DFT results

Calculations on FeSeO [P21/c] (at 15 GPa) with r2SCAN yield a volume of 11.1 Å³ per atom.
With PET-MAD-S 1.6 (machine-learned potential), we obtain for tetragonal Sr₂Zn₃Ga₄Si [No. 115] (+1.6% biaxial strain in the (001) plane) a volume of 20.3 Å³ per atom.
With r2SCAN, we obtain for orthorhombic Y₆Ir₃CoNi₂Zn₃ [No. 44] (-0.75% uniaxial strain along [001]) a volume of 19.1 Å³ per atom.
With PET-MAD-S 1.6 (machine-learned potential), we obtain for orthorhombic TaNi₂B₄ [No. 71] a volume of 8.5 Å³ per atom.
With r2SCAN, we obtain for α-NbPd₃ (-1.5% biaxial strain in the (110) plane) a volume of 15.0 Å³ per atom. Experiment gives unstrained NbPd3 (I4/mmm) a volume of 14.90 Å³/atom (diffraction).
With rev-vdW-DF2, we obtain for trigonal Bi₅SbS₄Te₅ [No. 156] (-1% biaxial strain in the (0001) plane) a volume of 30.0 Å³ per atom.
Calculations on tetragonal RuPtPdSi₃ [No. 99] with PBEsol yield a volume of 13.5 Å³ per atom.
Calculations on Cu4Sc4Se7S [Imm2] with PBEsol yield a volume of 23.2 Å³ per atom.
Calculations on Zn4STe3 [R3m] with LDA yield a volume of 25.5 Å³ per atom.
Calculations on tetragonal LaCuSb₂O₇Cl [No. 123] (at 6 GPa) with PBEsol yield a volume of 14.2 Å³ per atom.
With MACE-MPA-0 (machine-learned potential), we obtain for monoclinic Co₂Ag₃Al₂ [No. 12] (-1.6% biaxial strain in the (001) plane) a volume of 14.6 Å³ per atom.
Calculations on monoclinic Ga₂Si₂O₇ [No. 12] (-3.6% uniaxial strain along [001]) with PBEsol yield a volume of 10.3 Å³ per atom.
With PET-OMat-S (machine-learned potential), we obtain for cubic VReFe₄ [No. 216] a volume of 11.8 Å³ per atom.
Calculations on monoclinic C₂₄H₁₄N₂O₂Se₂ [No. 14] with LDA yield a volume of 9.6 Å³ per atom.
With optB88-vdW, we obtain for hexagonal Ti₃Co₂Al₃ [No. 189] a volume of 14.6 Å³ per atom.
Calculations on monoclinic Pt₁₆BiSb [No. 12] with r2SCAN yield a volume of 16.0 Å³ per atom.